crystal	space group	case	experiment	functional	result
ZrFe2SiP	I4mm	-	-	DFT-r2SCAN	zirconium 4d density of states at the Fermi energy per eV per zirconium atom 0.62; iron 3d density of states at the Fermi energy per eV per iron atom 0.74; silicon 3p density of states at the Fermi energy per eV per silicon atom 0.083; phosphorus 3p density of states at the Fermi energy per eV per phosphorus atom 0.068
Ni5Zn4Al	P4/mmm	-	-	DFT-r2SCAN	average atomic basin volume of nickel from Bader analysis 13.2 Å^3; average atomic basin volume of zinc from Bader analysis 11.2 Å^3; average atomic basin volume of aluminum from Bader analysis 5.3 Å^3
CsTlHg<sub>2</sub>F<sub>8</sub>	P2/m	-	-	DFT-r2SCAN	valence-band separation E<sub>v1</sub> − E<sub>v2</sub> 0.02 eV
Ba<sub>2</sub>SrAl<sub>2</sub>Si<sub>2</sub>	Immm	-	-	DFT-r2SCAN	volume-specific absorption cross-section σ<sub>abs</sub>/V of a small sphere in H₂O (400–700 nm) 13 μm²/μm³; volume-specific absorption cross-section σ<sub>abs</sub>/V of a small sphere in H₂O (700–1350 nm) 4.7 μm²/μm³
Ta<sub>3</sub>Nb<sub>2</sub>Al	Cmmm	-	-	DFT-r2SCAN	average imaginary part of the interband relative permittivity (800–2500 nm) 48
AuIn<sub>2</sub>Ga	R3m	-	-	DFT-r2SCAN	hyperbolic window width 0.00 eV; average imaginary part of the interband relative permittivity (800–2500 nm) 56
Li2MgPdF6	P1	-	-	DFT-r2SCAN	electron DOS effective mass 19 m_e; N<sub>c</sub> at 300 K 2.1e+21 cm⁻³; energy difference between the first and second conduction bands 3.70 eV; hole eff. mass 14 m_e; valence-band density-of-states effective mass 17 m_e; N<sub>v</sub> at 300 K 1.7e+21 cm⁻³
AsP3O9	Cc	-	-	DFT-r2SCAN	elastic constant C<sub>44</sub> 19.9 GPa; elastic constant C<sub>55</sub> 22.9 GPa; elastic constant C<sub>66</sub> 43.5 GPa; elastic constant C<sub>15</sub> -16.6 GPa; elastic constant C<sub>25</sub> 1.6 GPa; elastic constant C<sub>35</sub> -6.2 GPa
BaMg2Ir2	I4/mmm	-	-	DFT-r2SCAN	colour parameter L* 79; a* (CIELAB colour) -2; CIELAB b* (+ yellow, − blue) 2; colour coordinate C* (CIELAB) 3
Ba<sub>2</sub>RhRuO<sub>6</sub>	C2/m	-	-	DFT-r2SCAN	V<sub>zz</sub>(Ba) -0.73 ×10²¹ V/m²; Ba-site field-gradient asymmetry parameter 0.93; magnitude of C<sub>Q</sub>(Ba) 4.16 MHz; position of the highest-frequency peak in the barium NQR spectrum 2.36 MHz; V<sub>zz</sub>(Rh) -0.56 ×10²¹ V/m²; Rh-site field-gradient asymmetry parameter 0.68
bismuth tantalate	Pnc2	-	-	DFT-r2SCAN	Bi 6s orbital occupancy per atom 1.8; occupied Bi 6s band centre relative to the VBM -7.69 eV; Bi 6p orbital occupancy per atom 1.2; occupied Bi 6p band centre relative to the VBM -3.96 eV; Ta 5d orbital occupancy per atom 2.3; occupied Ta 5d band centre relative to the VBM -3.81 eV
C<sub>17</sub>H<sub>12</sub>N<sub>2</sub>O	P-1	-	-	r2SCAN+rVV10	cell volume per atom 9.7 Å³/atom
KLa<sub>2</sub>RuO<sub>6</sub>	P2<sub>1</sub>/c	-	-	DFT-r2SCAN	cell volume per atom 14.8 Å³/atom
K<sub>2</sub>VI<sub>4</sub>Br<sub>2</sub>	C2/m	-	-	r2SCAN+U+rVV10	onset of opposite-spin states below the top of the valence band 0.01 eV; energy separation between the spin-up and spin-down conduction band minima 1.05 eV
Th<sub>3</sub>Ga<sub>2</sub>	P4/mbm	-	-	DFT-r2SCAN	density of states at the Fermi level 1.01 per eV per atom
C<sub>14</sub>H<sub>20</sub>MnN<sub>2</sub>O<sub>10</sub>	P-1	-	-	r2SCAN+rVV10 shifted to the HSE06 gap	static index of refraction (electronic only) 1.68; ε<sub>∞</sub> 2.81; real refractive index (589 nm) 1.70; Δn (long-wavelength limit) 0.338; Δn at 589 nm 0.374; Abbe no. 33
Am<sub>6</sub>MoO<sub>12</sub>	R-3	-	-	DFT-r2SCAN	V<sub>zz</sub>(Mo) 6.01 ×10²¹ V/m²; Mo-site field-gradient asymmetry parameter 0.00; magnitude of C<sub>Q</sub>(Mo) 3.20 MHz; position of the highest-frequency peak in the molybdenum NQR spectrum 0.960 MHz
RbClO2	Cmcm	-	-	DFT-r2SCAN	heat of formation -0.77 eV/atom
FeRh<sub>9</sub>Ir<sub>2</sub>	P4/mmm	193Ir Mössbauer effect	-	DFT-r2SCAN	Ir Mössbauer shift δ (w.r.t. Ir metal) 0.70 mm/s
Li<sub>2</sub>PaWO<sub>6</sub>	P-1	-	-	DFT-r2SCAN	elastic constant C<sub>44</sub> 69.4 GPa; elastic constant C<sub>55</sub> 70.4 GPa; elastic constant C<sub>66</sub> 75.2 GPa; elastic constant C<sub>14</sub> -19.1 GPa; elastic constant C<sub>15</sub> -16.6 GPa; elastic constant C<sub>16</sub> 3.8 GPa
NpHBr<sub>5</sub>	C2/c	-	-	r2SCAN+rVV10	energy above the hull (EAH) 30 meV/atom; cohesive energy of the solid 3.28 eV/atom; density ρ 4.92 g/cm³; energy of formation including the spin-orbit interaction -1.181 eV/atom
Hf<sub>2</sub>SiAsTe<sub>2</sub>	P-4m2	-	-	r2SCAN+rVV10	shortest Si–As distance 2.62 Å; shortest Hf–Si distance 2.76 Å; shortest Hf–Te distance 2.96 Å
Fe2SnP	Pmmn	-	-	DFT-r2SCAN	heat of formation -0.17 eV/atom
FrCuGaF6	Imma	-	-	DFT-r2SCAN	hole eff. mass (c direction) 16 m_e; hole effective mass along b 18 m_e
PbHgS<sub>2</sub>	R-3m	-	-	r2SCAN+rVV10	cell volume per atom 32.0 Å³/atom
CsLi<sub>2</sub>(SH)<sub>3</sub>	P2<sub>1</sub>/m	-	-	DFT-r2SCAN	rigidity modulus 7.2 GPa; E 18.5 GPa; Poisson's ratio (μ) 0.28; density ρ 2.31 g/cm³; K 13.4 GPa; A<sub>U</sub> 0.57
La2Zn3Ga4Al	P-4m2	-	-	DFT-r2SCAN	colour parameter L* 81; a* (CIELAB colour) 0.00; CIELAB b* (+ yellow, − blue) 1; colour coordinate C* (CIELAB) 1
LaCo<sub>2</sub>GaN	Cmcm	-	-	DFT-r2SCAN	net magnetization 0.00 μB/atom
Ca<sub>2</sub>ZnGa	Amm2	-	-	DFT-r2SCAN	cell volume per atom 25.7 Å³/atom
Mg<sub>4</sub>SnGe	R-3m	119Sn Mössbauer effect	-	DFT-r2SCAN	isomer shift at Sn nuclei (CaSnO<sub>3</sub> or SnO<sub>2</sub> standard) 1.70 mm/s; quadrupolar splitting for Sn -0.30 mm/s; V<sub>zz</sub>(Sn) 3.58 ×10²¹ V/m²; Sn-site field-gradient asymmetry parameter 0.00
CsNa<sub>5</sub>Se<sub>3</sub>	Cmcm	-	-	r2SCAN+rVV10 shifted to the HSE06 gap	static index of refraction (electronic only) 1.98; ε<sub>∞</sub> 3.90; real refractive index (589 nm) 2.08; Δn (long-wavelength limit) 0.028; Δn at 589 nm 0.036; Abbe no. 11
tetragonal BiCoO3	P4mm	-	band gap = 1.7 eV (tetragonal perovskite, powder, soft X-ray emission and absorption)	r2SCAN+U	computed smallest direct band-gap energy E<sub>g</sub>,dir 2.20 eV; computed E<sub>g</sub>^SOC 1.86 eV